Computed values

Cs2NaScCl6 double perovskite in Fm-3m, +1% biaxial strain in the (001) plane
functional: rSCAN
volume: 29 Å3/atom

MnFe₄Pd₂Ni in P4/mmm, +1.2% uniaxial strain along [100]
functional: PET-OMat-S (machine-learned potential)
volume: 13 Å3/atom

HgSc₄P₄Te in R3m
functional: MACE-MPA-0 (machine-learned potential)
volume: 21 Å3/atom

ordered In₀.₂Ga₀.₈P₀.₄As₀.₆ in Imm2, -2% uniaxial strain along [010]
functional: PET-OMat-S (machine-learned potential)
volume: 23 Å3/atom

Mo₃Te₄ in R-3
functional: r²SCAN
volume: 26 Å3/atom
observed: volume = 24.94 Å³/atom (293 K, diffraction)

YCuPb in P63/mmc
functional: HSE
volume: 23 Å3/atom

TiNb₁₅ in Pm-3m, +0.8% biaxial strain in the (110) plane
functional: PET-OMAD-S (machine-learned potential)
volume: 18 Å3/atom

Ru₆PtNi₂ in P-3m1, at 3 GPa
functional: r²SCAN
volume: 13 Å3/atom

Au9AgIn2 in I4/mmm, I4/mmm order with 67% unlike pairs
functional: GGA-PBEsol
volume: 18 Å3/atom

SrAu₂Sn₂ in P4/nmm
functional: PBEsol+D3(BJ)
volume: 24 Å3/atom

corundum-type V₂O₃ in R-3c
functional: r²SCAN
volume: 10 Å3/atom
observed: volume = 9.91 Å³/atom (diffraction)

CePt4In in F-43m
functional: PET-OMat-S (machine-learned potential)
volume: 19 Å3/atom

zircon-type LuVO₄ in I4₁/amd, +0.5% uniaxial strain along [110]
functional: GGA-PBEsol
volume: 13 Å3/atom
observed: unstrained LuVO4 (I41/amd): volume = 12.80 Å³/atom (298 K, diffraction)

MgAuSb in F-43m
functional: r²SCAN
volume: 23 Å3/atom

SrMgLi₂Ga₂ in P-3m1
functional: r²SCAN
volume: 22 Å3/atom

CO2 in C2/c, at 6 GPa
functional: SevenNet-l3i5+D3(BJ) (machine-learned potential)
volume: 11 Å3/atom
observed: CO2 (Pa-3) at ambient pressure: volume = 14.82 Å³/atom (150 K, diffraction)

ordered Hf₀.₅Ti₀.₅O₂ in P2₁2₁2₁
functional: HSEsol
volume: 12 Å3/atom

Mn₄Co₃Ni in I4/mmm
functional: MACE-MPA-0 (machine-learned potential)
volume: 12 Å3/atom

ordered Hf₀.₆Ti₀.₄SSe in Cm, -2% biaxial strain in the (010) plane
functional: BEEF-vdW
volume: 24 Å3/atom

SbGaSe₂Te in Cm
functional: rev-vdW-DF2
volume: 29 Å3/atom

NbMnAs in P-62m
functional: GGA-PBEsol
remark: not the ground state; doubtful: the cell's symmetry or starting geometry may have kept it from a lower structure
volume: 14 Å3/atom

Pb₃SnS₂Se₂ in Pmm2, +0.5% uniaxial strain along [100]
functional: r²SCAN
volume: 28 Å3/atom

ordered Ti₂Sn₀.₅Si₀.₅N in P-6m2
functional: HSE
volume: 13 Å3/atom

fluorite-type SiO₂ in Fm-3m
functional: BKS (force field)
volume: 7 Å3/atom
observed: SiO2 (P3221): volume = 12.55 Å³/atom (diffraction)